Calculations on Si substituting for C (site 2 of 2) in Nb4WC2N3 (space group P3m1) (25% Si) with HSE06 yield a mean density of states in a window of roughly ±0.4 eV centred on EF of 0.232 states/eV per atom.
Calculations on a neutral Te vacancy (4-fold site) in Pd3Te4 (space group C2/m) (28-atom cell, Pd-rich) with MS-PBEl (remark: doubtful: it includes the strain energy of another functional's geometry) yield an E_form of 0.38 eV.
With r²SCAN+D3(BJ), we obtain for substitutional magnesium on the copper site (Mg_Cu) in orthorhombic CuGeO3 (12.5% Mg) (remark: not the ground state) a calculated largest gap near EF of 1.074 eV and a calculated HOMO-LUMO energy gap ΔEHL of 1.074 eV. As measured, undoped CuGeO3 (orthorhombic chain germanate, Pmma) has a band gap of 3.5 eV (optical absorption).
With HSE06, we obtain for a neutral Ge vacancy in Pd5InGe (space group P4/mmm) (28-atom cell) a mean density of states in a window of roughly ±0.4 eV centred on EF of 0.309 states/eV per atom.
With PBEsol, we obtain for a neutral manganese-site vacancy (V_Mn) in tetragonal AgCMnSc2 (space group P4/mmm) (30-atom cell, from the pure elements) (remark: not the ground state; doubtful: the cells may be in different spin or electronic states, so their differences needn't come from the stated change) an E_form of 2.40 eV.
With PBEsol, we obtain for Ta3VCu2 (space group Amm2) a mean density of states in a window of roughly ±0.4 eV centred on EF of 0.798 states/eV per atom and a ΔE_mix vs. Fmmm V2Cu and Fmmm Ta2Cu of 28.90 meV per atom.
Calculations on rhombohedral O3ScY (space group R3) with HSE06 yield a calculated largest gap near EF of 6.076 eV and a calculated HOMO-LUMO energy gap ΔEHL of 6.076 eV. In the lab, O3ScY (phase not stated) shows a band gap of 5.8 eV (film, co-sputtered on Ge).
With HSE06, we obtain for Cr substituting for Cu in chalcostibite CuSbS2 (space group Pnma) (1 in 8) a calculated largest gap near EF of 0.826 eV, a calculated HOMO-LUMO energy gap ΔEHL of 0.826 eV, a M_tot per cell of 5 μB and a maximum atom-resolved spin moment of 3.856 μB. Measurements on CuSbS2 (Pnma) find an optical gap of 1.4 eV (taken as an indirect edge, at an unstated temperature, by diffuse reflectance, on a powder).
Calculations on tetragonal CuIn3Sr(100) surface (space group I4mm) (6.7 Å film) with r²SCAN+SOC yield a calculated energy gap of 0.00 eV.
With PET-OMat-S (machine-learned potential), we obtain for hexagonal Cu3In(0001) surface (space group P6_3/mmc) (4.3 Å film) a γ_surf of 1.00 J m-2.
Calculations on substitutional arsenic on the phosphorus site (As_P) (6-fold site) in hexagonal Cr6P4Ti (space group P-6m2) (25% As) with PBEsol+DMFT yield a maximum PM-phase persistent d-shell moment of 0.712 μB and a largest unscreened (instantaneous) d-shell local moment of 2.076 μB.
With r2SCAN, we obtain for monoclinic Fe2Ni2PdPt2 (space group C2/m) a V/N of 13.2 A^3/atom.
With PBEsol, we obtain for orthorhombic Co3Mn2Si(010) surface (space group Cmmm) (6.0 Å film) a γ_surf of 2.32 J m-2.
Calculations on a neutral C interstitial in Pd3Al (space group I4/mcm) (32-atom cell, Al-rich) with HSE06 (remark: doubtful: it includes the strain energy of another functional's geometry) yield an E_form of 1.18 eV.
With vdW-DF-C09, we obtain for a neutral W vacancy (site 3 of 3) in W3VS7Te (space group P3m1) (36-atom cell, from the pure elements) (remark: doubtful: it includes the strain energy of another functional's geometry) an E_form of 5.89 eV.
With LDA, we obtain for tetragonal Hf5Rh4Ru(110) surface (space group P4/mmm) (9.3 Å film) a vacuum work function of 3.94 eV.
Calculations on substitutional cadmium on the gallium site (Cd_Ga) in orthorhombic Ca5Ga2Pd (space group Fmmm) (1 in 8) with PET-OMAD-S (machine-learned potential) yield a ΔE_sub of 0.52 eV.
With PBEsol, we obtain for a film, in (110) orientation, of InPt2Sc (about 9 Å thick) (remark: doubtful) a vacuum work function of 4.17 eV.
With HSE06, we obtain for substitutional palladium on the silver site (Pd_Ag) in monoclinic AgInSrZn2 (space group C2) (1 in 5) a ΔE_sub of -1.03 eV.
With MS1, we obtain for the neutral magnesium self-interstitial (Mg_i) in orthorhombic Cd2MgO4Sn (space group Amm2) (32-atom cell) (remark: doubtful: a label or description may not fit the structure that was computed) a calculated largest gap near EF of 0.401 eV.
Calculations on neutral gallium on the hafnium site (Ga_Hf) (14-fold site) in hexagonal CuGa2Hf6 (space group P-62m) (27-atom cell) with r²SCAN+SOC yield a mean density of states in a window of roughly ±0.4 eV centred on EF of 0.760 states/eV per atom.
With PBEsol, we obtain for trigonal C2TiW(10-10) surface (space group P31m) (5.9 Å film) a vacuum work function of 5.13 eV.
Calculations on substitutional indium on the gold site (In_Au) in tetragonal Au4Cu4Ge (space group I4/mmm) (1 in 12) with TM (remark: doubtful: it includes the strain energy of another functional's geometry) yield a ΔE_sub of -0.10 eV.
Calculations on monoclinic MoTa(100) surface (space group C2/m) (4.0 Å film) with r2SCAN yield a mean nearest-neighbour distance of 2.527 Å, a distance between the top and bottom atomic planes of the slab of 2.340 Å and a separation of the closest pair of atoms of 2.420 Å.